When B₂Cr₅Si (space group I4/mcm, No. 140) is calculated with PET-OMat-S (machine-learned potential), the volume is 10.1 Å³ per atom.
We ran PET-OMAD-S (machine-learned potential) on SiGe7 (space group P-43m) and found that its volume is 22.4 Å³ per atom.
When CuAl2CGe (space group P3m1) is calculated with DFT (PBE) (remark: doubtful), the volume is 15.1 Å³ per atom.
We ran DFT (PBEsol) on CoHf₂Ru₃Si₄ (space group C222, No. 21) and found that its volume is 14.7 Å³ per atom.
We ran DFT (PBE) on As₂Ga₂InN (space group P3m1, No. 156) and found that its volume is 21.4 Å³ per atom.
When Al₄CoRh₂Ru (space group P4mm, No. 99) (-0.75% biaxial strain in the (001) plane) is calculated with DFT (PBE), the volume is 13.0 Å³ per atom.
When PtCoO2 (space group R-3m) (at 6 GPa) is calculated with PET-MAD-S 1.6 (machine-learned potential), the volume is 10.0 Å³ per atom.
We ran DFT (PBEsol) on Co₂GePdSi₂ (space group P4mm, No. 99) (at 4 GPa) and found that its volume is 12.2 Å³ per atom.
We ran WC on AlN₃Y₂ (space group C2/m, No. 12) and found that its volume is 12.9 Å³ per atom.
When Na6SiWO8 (space group P2) (-0.5% biaxial strain in the (100) plane) is calculated with PET-OMAD-S (machine-learned potential), the volume is 11.7 Å³ per atom.
We ran DFT (PBEsol) on Sc3InN4 (space group I4/mmm) and found that its volume is 11.6 Å³ per atom.
When unstrained Cl16Ga4Hg11P4 (C2/m) is measured, the volume is 29.07 Å³/atom (293 K, diffraction). We ran DFT-LDA on Cl₁₆Ga₄Hg₁₁P₄ (space group C2/m, No. 12) (+1% uniaxial strain along [001]) and found that its volume is 27.4 Å³ per atom.
We ran DFT (PBE) on Al₄NP₂Sb (space group Pmm2, No. 25) and found that its volume is 19.3 Å³ per atom.
Experimentally, BaPbO3 (C2/m) has a volume of 15.47 Å³/atom (diffraction). When cubic barium lead oxide (space group Pm3̄m, No. 221) is calculated with DFT (PBE), the volume is 17.0 Å³ per atom.
When AsHf (space group Fm3̄m, No. 225) is calculated with DFT (PBEsol), the volume is 19.3 Å³ per atom.
We ran DFT (PBE) on GeNiPdSi (space group Pmn2₁, No. 31) (+1% biaxial strain in the (100) plane) and found that its volume is 14.5 Å³ per atom.